First-principles data

tetragonal ordered Ba<sub>0.5</sub>Sr<sub>0.5</sub>O<sub>2</sub> [I422]
functional: PBEsol+D3
electron effective mass m*: 0.58 m_0

trigonal TiMo<sub>3</sub>S<sub>7</sub>Se [P3m1]
functional: PBE+D3(BJ)
theoretical density: 4.980 g/cm^3
⟨d<sub>NN</sub>⟩: 2.414 angstrom
lattice parameter along the a axis: 3.198 angstrom
unit-cell parameter c: 24.07 angstrom
mean distance between the titanium site and the 6 closest atoms: 2.399 angstrom

antifluorite Li<sub>2</sub>Se [Fm-3m]
functional: r2SCAN+D3(BJ)
average volume per atom: 17.5 Å3/atom
expt.: volume 18.05 Å³/atom (diffraction)

trigonal MgCdZn<sub>2</sub>O<sub>4</sub> [P3m1], ε<sub>biax</sub> = +2.25% in the (0001) plane
functional: PBE
remark: doubtful: the gap is so narrow that the bands may be inverted
electron effective mass m*: 0.14 m_0

tetragonal Pb<sub>2</sub>BiTaO<sub>6</sub> [I4/m]
functional: PW91
remark: doubtful: it includes the strain energy of another functional's geometry
ΔH<sub>f</sub>: -1.72 eV atom⁻¹

orthorhombic Fe<sub>2</sub>CoPd [Cmcm]
functional: PBE
net spin moment: 1.85 μ_B/atom

trigonal GaAlNAs [P3m1]
functional: PBEsol
theoretical density: 4.807 g/cm^3
⟨d<sub>NN</sub>⟩: 2.083 angstrom
lattice parameter along the a axis: 3.519 angstrom
unit-cell parameter c: 5.980 angstrom
mean distance between the arsenic site and the 4 closest atoms: 2.361 angstrom

orthorhombic Ag<sub>2</sub>CuSn [Pmm2], ε<sub>biax</sub> = +0.8% in the (001) plane
functional: PBEsol
mean density of states in a window of roughly ±0.2 eV centred on E<sub>F</sub>: 0.263 states/eV per atom
average in-plane normal stress (+ tensile, − compressive): 0.904 GPa

tetragonal CuInV<sub>2</sub>O<sub>6</sub> [P4/mmm]
functional: PBEsol
remark: doubtful
net spin moment: 0.05 μ_B/atom

In2PAs [Cm]
functional: RPBE+D3
theoretical energy gap: 0.00 eV

orthorhombic RbHgMnF<sub>6</sub> [Imma]
functional: PBE+U
average volume per atom: 16.8 Å3/atom

KCuVN2 [P-4m2], -1.5% biaxial strain in the (001) plane, other dimensions held
functional: PBEsol
⟨d<sub>NN</sub>⟩: 2.117 angstrom
distance from nitrogen to the closest atom in its first coordination shell: 1.964 angstrom
longest N bond length in the first coordination shell: 1.964 angstrom

hexagonal PtTe [P6<sub>3</sub>/mmc]
functional: PBEsol
mean density of states in a window of roughly ±0.2 eV centred on E<sub>F</sub>: 0.548 states/eV per atom
average Fermi velocity: 6.682 10⁵ m/s

zinc blende InP [F-43m], uniaxially strained by +1% along [111]
functional: PBEsol
lattice parameter along the a axis: 5.890 angstrom
theoretical density: 4.740 g/cm^3
⟨d<sub>NN</sub>⟩: 2.548 angstrom
distance from phosphorus to the closest atom in its first coordination shell: 2.548 angstrom
longest P bond length in the first coordination shell: 2.557 angstrom
average strain perpendicular to the loading direction: -0.226 %
expt.: unstrained InP (F-43m): a = 5.869 Å (298 K); unstrained InP (cubic -43m, F-43m): density 4787 kg/m³

MgNiFe4O8 [R3m]
functional: PET-OMat-S (machine-learned potential)
average volume per atom: 11.0 Å3/atom

tetragonal Ba<sub>3</sub>ZnP<sub>2</sub>S [P4/mmm]
functional: PBE+D3(BJ)
hole conductivity effective mass (directional harmonic mean): 0.341 m_0
elastic tensor component C<sub>11</sub>: 70.15 GPa
elastic tensor component C<sub>12</sub>: 35.96 GPa
elastic tensor component C<sub>13</sub>: 9.89 GPa
elastic tensor component C<sub>33</sub>: 95.77 GPa

Cu2CoSiS4 [I-42m]
functional: LAK
net spin moment: 0.00 μ_B/atom

monoclinic MgSe<sub>2</sub>O<sub>5</sub> [C2/c], uniaxially strained by +2.4% along [001]
functional: PBEsol
lattice parameter along the a axis: 7.941 angstrom
b lattice parameter: 10.62 angstrom
unit-cell parameter c: 5.708 angstrom
theoretical density: 4.055 g/cm^3
⟨d<sub>NN</sub>⟩: 1.756 angstrom
distance from magnesium to the closest atom in its first coordination shell: 2.077 angstrom

trigonal ordered Si<sub>0.5</sub>Ge<sub>0.5</sub> [P3m1], ε<sub>biax</sub> = +1.5% in the (0001) plane
functional: PBEsol
lattice parameter along the a axis: 3.991 angstrom
unit-cell parameter c: 9.552 angstrom
theoretical density: 3.807 g/cm^3
⟨d<sub>NN</sub>⟩: 2.396 angstrom
distance from silicon to the closest atom in its first coordination shell: 2.348 angstrom
longest Si bond length in the first coordination shell: 2.433 angstrom

tetragonal BaMn<sub>2</sub>As<sub>2</sub> [I4/mmm], P = 20 GPa
functional: PBEsol
mean density of states in a window of roughly ±0.2 eV centred on E<sub>F</sub>: 0.633 states/eV per atom
spin polarisation of the electronic states near the Fermi level: -6.71 %
maximum local spin moment: 1.589 μB
expt.: BaMn2As2 (ThCr2Si2 type, I4/mmm) at ambient pressure: ordered moment 3.9 μB (for Mn)

3C-SiC [F-43m]
functional: MACE-MPA-0 (machine-learned potential)
total-energy difference E − E_R3m: -0.94 meV atom⁻¹

rhombohedral Hf<sub>2</sub>Pb<sub>3</sub>C<sub>3</sub>Sn<sub>2</sub> [R3m], P = 4 GPa
functional: LDA
relative volume change: -3.825 %

CdSn<sub>3</sub>O<sub>4</sub>, atomically thin sheet
functional: r²SCAN
electron effective mass m*: 2.55 m_0

monoclinic TaNbO<sub>5</sub> [P2<sub>1</sub>/m], ε<sub>biax</sub> = -1.5% in the (001) plane
functional: PBE
average volume per atom: 13.8 Å3/atom

monoclinic CdBe<sub>3</sub>Se<sub>2</sub>Te<sub>2</sub> [Pm]
functional: PET-OMAD-S (machine-learned potential)
VRH shear modulus G: 29.20 GPa
Hill-averaged Young's modulus: 75.30 GPa

orthorhombic CSi<sub>7</sub> [Amm2], ε<sub>biax</sub> = -1.2% in the (100) plane
functional: PBEsol
average volume per atom: 17.0 Å3/atom

trigonal Cr<sub>5</sub>FeSe<sub>3</sub>Te<sub>3</sub> [P3m1], ε<sub>biax</sub> = -1% in the (0001) plane
functional: PET-OMat-S (machine-learned potential)
average volume per atom: 20.6 Å3/atom

BeHgZn2Te4 [I-42m]
functional: PBEsol
theoretical energy gap: 0.98 eV

orthorhombic ZnHgSeTe [Pmm2], ε<sub>biax</sub> = +4.5% in the (001) plane
functional: PBE
longest Te bond length in the first coordination shell: 2.856 angstrom
ε<sub>zz</sub> (z normal to the (001) plane): -5.726 %

hexagonal LuOs<sub>3</sub>B<sub>2</sub> [P6/mmm], ε<sub>biax</sub> = +0.8% in the (10-10) plane
functional: PBE
mean density of states in a window of roughly ±0.2 eV centred on E<sub>F</sub>: 0.530 states/eV per atom
strain-induced change in total energy: 2.294 meV atom⁻¹
average in-plane normal stress (+ tensile, − compressive): 3.311 GPa

trigonal ordered MoS<sub>1.5</sub>Se<sub>0.5</sub> [P3m1], ε<sub>biax</sub> = +1.5% in the (0001) plane
functional: GFN1-xTB (tight binding)
remark: doubtful: it relaxed to a cell whose proportions differ from the given one's by over 8%
theoretical E<sub>g</sub> (direct): 0.797 eV

trigonal K<sub>3</sub>AgCr<sub>2</sub>O<sub>8</sub> [P-3m1], under +3.38% shear between [0001] and [1-100]
functional: PBE
remark: doubtful
hole conductivity effective mass (directional harmonic mean): 7.001 m_0